Computed values

At the PET-OMat-S (machine-learned potential) level, Pd8GeSi7 in Pm (remark: without LO-TO splitting) shows a highest-frequency Γ mode without LO–TO splitting of 358 cm⁻¹.
At the MACE-MPA-0 (machine-learned potential) level, hafnium zirconium silicide (HfZr3Si4) in #6 (remark: without LO-TO splitting) shows a highest-frequency Γ mode without LO–TO splitting of 352 cm⁻¹.
At the DFT (PBE) level, magnesium indium aluminum oxide (MgInAlO4) in #160 (P = 3 GPa) (remark: without LO-TO splitting) shows a highest-frequency Γ mode without LO–TO splitting of 704 cm⁻¹.
At the GFN1-xTB (tight binding) level, rutile TiO2 in #136 (remark: without LO-TO splitting) shows a highest-frequency Γ mode without LO–TO splitting of 668 cm⁻¹. In experiments on it, the highest zone-centre phonon is 828 cm⁻¹ (300 K, polarised Raman).
According to DFT (PBEsol), intermetallic LiRuSc2 in #225 (remark: without LO-TO splitting) has a highest-frequency Γ mode without LO–TO splitting of 394 cm⁻¹.
According to DFT (PBEsol), In2GaSb3 in Imm2 (remark: without LO-TO splitting) has a highest-frequency Γ mode without LO–TO splitting of 205 cm⁻¹.
According to PET-MAD-S 1.6 (machine-learned potential), Ga5AlN4P2 in #156 (remark: without LO-TO splitting) has a highest-frequency Γ mode without LO–TO splitting of 683 cm⁻¹.
At the DFT-LDA level, a freestanding sheet of ReSSe (remark: without LO-TO splitting) shows a highest-frequency Γ mode without LO–TO splitting of 388 cm⁻¹.